formula, symmetry, system, method, remark, result, experiment
TiWCN, P3, -, r2SCAN, -, lattice parameter a 5.133 angstrom; cell parameter along the c axis 5.686 angstrom, -
cubic HgTl, "Pm-3m, No. 221", -, r2SCAN, -, lattice parameter a 3.830 angstrom; ρ_calc 11.97 g cm⁻³; mean NN distance 3.317 angstrom; smallest interatomic separation 3.317 angstrom, a = 3.715 Å (diffraction)
rhombohedral HgMgTe4Zn2, "R3m, No. 160", -, r2SCAN, -, lattice parameter a 4.454 angstrom; cell parameter along the c axis 44.02 angstrom, -
cubic GaNSc3, "Pm-3m, No. 221", -, r2SCAN, -, lattice parameter a 4.369 angstrom, -
tetragonal AsCu5Sn, "P4/mmm, No. 123", -, r2SCAN, -, lattice parameter a 4.033 angstrom; cell parameter along the c axis 6.267 angstrom, -
monoclinic Cd2K2STe2, "C2/m, No. 12", -, HSE06, -, lattice parameter a 14.83 angstrom; cell length b 4.568 angstrom; cell parameter along the c axis 8.316 angstrom, -
orthorhombic K2P3, "Fmmm, No. 69", -, HSE06, -, lattice parameter a 8.668 angstrom; cell length b 9.393 angstrom; cell parameter along the c axis 14.38 angstrom, "a = 8.551, b = 9.29, c = 14.148 Å (single crystal, 100 K, single-crystal X-ray diffraction, on the paper's own axes)"
orthorhombic CGeSi6, "Amm2, No. 38", "Sn incorporated on the Si sublattice (next to 1 C), 1/24 substitution", r2SCAN, -, lattice parameter a 3.691 angstrom; cell length b 7.458 angstrom; cell parameter along the c axis 10.51 angstrom; average distance from the dopant atom to the nearest neighboring atom 2.259 angstrom; per-atom volume change ΔV/V0 2.111 %, -
orthorhombic Al2Au2Zn, "Pmmn, No. 59", -, r2SCAN, -, lattice parameter a 4.336 angstrom; cell length b 4.346 angstrom; cell parameter along the c axis 9.129 angstrom; ρ_calc 9.909 g cm⁻³; mean NN distance 2.614 angstrom; smallest interatomic separation 2.584 angstrom, -
TiIr7, Fm-3m, "Rh substituting for Ir (next to 10 Ir and 2 Ti), 1 in 28", r2SCAN, -, lattice parameter a 7.691 angstrom; mean distance between the dopant and its 12 nearest neighbours 2.720 angstrom; per-atom volume change ΔV/V0 -0.113 %, -
tetragonal Co9Nb2Ta, "P4/mmm, No. 123", -, PBEsol, -, lattice parameter a 3.588 angstrom; cell parameter along the c axis 10.76 angstrom, -
tetragonal FeRhSe2, "P-4m2, No. 115", "Te incorporated on the Se sublattice, with 12.5% tellurium", rVV10, doubtful, lattice parameter a 3.862 angstrom; cell parameter along the c axis 5.633 angstrom; mean distance between the dopant and its 4 nearest neighbours 2.624 angstrom; per-atom volume change ΔV/V0 4.673 %, -
orthorhombic indium titanate, "Cmcm, No. 63", "N incorporated on the O sublattice (2-fold site), 1/30 substitution", r2SCAN, -, lattice parameter a 3.908 angstrom; cell length b 10.63 angstrom; cell parameter along the c axis 10.32 angstrom; mean distance between the dopant and its 2 nearest neighbours 2.082 angstrom; per-atom volume change ΔV/V0 0.392 %, -
MnPbTeO6, P312, "F substituting for O, 5.56% F", HSE06, not the ground state, lattice parameter a 5.129 angstrom; cell parameter along the c axis 5.461 angstrom; mean distance between the dopant and its 2 nearest neighbours 2.172 angstrom; per-atom volume change ΔV/V0 1.914 %, -
orthorhombic lanthanum diselenide, "Immm, No. 71", -, HSE06, -, lattice parameter a 4.340 angstrom; cell length b 5.870 angstrom; cell parameter along the c axis 13.91 angstrom; ρ_calc 5.564 g cm⁻³; mean NN distance 2.745 angstrom; average distance between each Se atom and its closest neighbour 2.652 angstrom, -
trigonal tantalum disilicide, "P3_112, No. 151", "Fe incorporated on the Si sublattice, 1/18 substitution", r2SCAN, -, lattice parameter a 4.772 angstrom; cell parameter along the c axis 6.598 angstrom; mean distance between the dopant and its 14 nearest neighbours 2.826 angstrom; per-atom volume change ΔV/V0 0.318 %, -